Simulation summary

| formula | symmetry | case | functional | remark | result | observed |
|---|---|---|---|---|---|---|
| CoCu4 | C2/m | - | PBEsol | - | lattice constant a 8.331 Å; lattice constant b 2.472 Å; lattice constant c 6.163 Å; β of the conventional cell 118.8 ° | - |
| Al2C3Zr5 | R-3m | - | PBEsol | - | lattice constant a 3.302 Å; lattice constant c 51.47 Å | - |
| CuGe2Ir | Pnnm | - | PBEsol | - | lattice constant a 5.058 Å; lattice constant b 6.566 Å; lattice constant c 3.757 Å; density 10.67 g/cm³; mean distance to the nearest neighbour 2.503 Å; shortest distance between two atoms 2.498 Å | - |
| Ni2AlO4 | I41/amd | Cr substituting for Ni, 1 in 8 | PBE | not the ground state | lattice constant a 5.763 Å; lattice constant c 8.256 Å; mean distance from the doped site to its 6 nearest neighbours 1.977 Å; change in volume per atom 0.506 % | - |
| Ga2Y | P6/mmm | - | PBE | - | lattice constant a 4.234 Å; lattice constant c 4.106 Å; density 5.947 g/cm³; mean distance to the nearest neighbour 2.694 Å; shortest distance between two atoms 2.445 Å | a = 4.217, c = 4.111 Å (AlB2 type) |
| ordered Hf0.6Ti0.4N | C2/m | - | PBE | - | lattice constant a 10.42 Å; lattice constant b 3.150 Å; lattice constant c 7.695 Å | - |
| high-temperature tetragonal NbO5P | - | - | PBEsol | - | lattice constant a 6.445 Å; lattice constant c 4.059 Å | - |
| ZrO2 | P42/nmc | - | PBEsol | - | lattice constant a 3.587 Å; lattice constant c 5.176 Å; density 6.145 g/cm³; mean distance to the nearest neighbour 2.077 Å; shortest distance between two atoms 2.077 Å | a = 5.11 Å (tetragonal, face-centred fluorite-type cell), density 6.1 g/cm³ (tetragonal) |
| HfTaSi | Fmmm | - | PBE | - | lattice constant a 5.157 Å; lattice constant b 8.829 Å; lattice constant c 9.126 Å; density 12.39 g/cm³; mean distance to the nearest neighbour 2.668 Å; shortest distance between two atoms 2.578 Å | - |
| ordered HgS0.5Te0.5 | R3m | Sb replacing S, 1 in 7 | r²SCAN | - | lattice constant a 4.430 Å; lattice constant c 22.05 Å; mean distance from the doped site to its 4 nearest neighbours 2.720 Å; change in volume per atom 1.515 % | - |
| hcp Al | P63/mmc | - | PBEsol | - | lattice constant a 2.843 Å; lattice constant c 4.676 Å; density 2.737 g/cm³; mean distance to the nearest neighbour 2.843 Å; shortest distance between two atoms 2.843 Å | Al (Fm-3m): density 2707 kg/m³ (293 K, 99.5% pure) |
| As2BGa | P-4m2 | - | PBE | - | lattice constant a 3.696 Å; lattice constant c 5.446 Å | - |
| Cs2AuCuO2 | C2/m | Zn substituting for Cu, 1 in 6 | PBEsol | - | lattice constant a 10.71 Å; lattice constant b 5.832 Å; lattice constant c 5.327 Å; mean distance from the doped site to its 2 nearest neighbours 1.820 Å; change in volume per atom 0.847 % | - |
| CGeSeZn | I2_12_12_1 | - | PBEsol | - | lattice constant a 4.918 Å; lattice constant b 5.102 Å; lattice constant c 10.61 Å | - |
| ordered In0.75Ga0.25Se | P3m1 | Si replacing In (site 3 of 3), 16.7% Si | r2SCAN+D3(BJ) | - | lattice constant a 3.946 Å; lattice constant c 16.47 Å; mean distance from the doped site to its 4 nearest neighbours 2.475 Å; change in volume per atom -2.019 % | - |
| C2Ga13 | - | film with its surfaces parallel to the (0001) planes, about 12 Å thick | PBEsol | - | lattice constant a 7.604 Å; mean distance to the nearest neighbour 2.162 Å; height between the outermost atoms 10.54 Å | - |
| BrClCuLi | P3m1 | - | PBEsol | - | lattice constant a 3.872 Å; lattice constant c 6.415 Å; density 3.704 g/cm³; mean distance to the nearest neighbour 2.358 Å; shortest distance between two atoms 2.325 Å | - |
| S3SeSnTi | P3m1 | - | PBE+D3(BJ) | - | lattice constant a 3.554 Å; lattice constant c 11.72 Å | - |
| MoN2Nb | P-6m2 | Sn replacing Mo, 1 in 9 | PBEsol | - | lattice constant a 2.952 Å; lattice constant c 5.492 Å; mean distance from the doped site to its 6 nearest neighbours 2.351 Å; change in volume per atom 2.243 % | - |
| ordered Cd0.5Zn0.5S | R3m | Au replacing Zn, 1 in 7 | PBEsol | - | lattice constant a 3.967 Å; lattice constant c 19.45 Å; mean distance from the doped site to its 4 nearest neighbours 2.470 Å; change in volume per atom 0.681 % | - |
| Ni3Si | Pm-3m | Co replacing Ni, 1 in 24 | PBEsol | - | lattice constant a 3.460 Å; mean distance from the doped site to its 12 nearest neighbours 2.441 Å; change in volume per atom -0.109 % | - |
| TlPbI3 | Cmcm | - | r²SCAN | - | lattice constant a 4.661 Å; lattice constant b 15.23 Å; lattice constant c 11.90 Å; density 6.228 g/cm³; mean distance to the nearest neighbour 3.284 Å; shortest distance between two atoms 3.222 Å | a = 4.625, b = 14.885, c = 11.857 Å (diffraction, on the paper's own axes), density 6.39 g/cm³ (single crystal) |
| rhombohedral Sb | - | substitutional Si, 1 in 32 | r²SCAN | - | lattice constant a 4.305 Å; lattice constant c 11.61 Å; mean distance from the doped site to its 3 nearest neighbours 2.706 Å; change in volume per atom -1.834 % | - |
| ordered HgS0.375Se0.375Te0.25 | P3m1 | - | LDA | - | lattice constant a 4.277 Å; lattice constant c 28.14 Å | - |
| tetragonal SeTl | - | - | r²SCAN | - | lattice constant a 8.146 Å; lattice constant c 7.083 Å; density 8.009 g/cm³; mean distance to the nearest neighbour 2.897 Å; mean distance from Se to its 2 nearest neighbours 2.701 Å | a = 8.03, c = 7.01 Å (tetragonal), density 8.15 g/cm³ (tetragonal) |
| eta-Hf3N2 | R-3m | - | PBE | - | lattice constant a 3.218 Å; lattice constant c 23.33 Å | a = 3.206, c = 23.26 Å (ε, X-ray powder diffraction) |
| PbS2Sn | Amm2 | - | r²SCAN | - | lattice constant a 4.168 Å; lattice constant b 4.130 Å; lattice constant c 11.85 Å; density 6.348 g/cm³; mean distance to the nearest neighbour 2.632 Å; shortest distance between two atoms 2.529 Å | PbS2Sn (teallite, Pnma): density 6.501 g/cm³ |
| Cd2S2SeZn | I-4m2 | - | r²SCAN | - | lattice constant a 4.080 Å; lattice constant c 17.58 Å; density 4.918 g/cm³; mean distance to the nearest neighbour 2.474 Å; shortest distance between two atoms 2.376 Å | - |
| C4Si3V | P3m1 | B replacing C (site 4 of 4), 1 in 16 | PBE | - | lattice constant a 3.121 Å; lattice constant c 10.37 Å; mean distance from the doped site to its 4 nearest neighbours 1.937 Å; change in volume per atom 1.365 % | - |
| PSi | - | two-dimensional (2D) nanosheet | PBE | - | lattice constant a 3.537 Å; lattice constant b 20.58 Å; mean distance to the nearest neighbour 2.283 Å; height between the outermost atoms 4.738 Å; mean distance from P to its 3 nearest neighbours 2.289 Å | - |
| ordered GaAs0.75Sb0.25 | R3m | Si replacing Ga (site 1 of 4), 25% Si | PBE | - | lattice constant a 4.211 Å; lattice constant c 39.34 Å; mean distance from the doped site to its 4 nearest neighbours 2.473 Å; change in volume per atom -0.554 % | - |
| θ-Al2O3 | C2/m | - | PBE | - | lattice constant a 11.93 Å; lattice constant b 2.941 Å; lattice constant c 5.671 Å; density 3.509 g/cm³; mean distance to the nearest neighbour 1.803 Å; β of the conventional cell 104.0 ° | a = 11.795, b = 2.91, c = 5.621 Å (powder, diffraction structure refinement, on the paper's own axes), density 3600 kg/m³ (θ, approximate value) |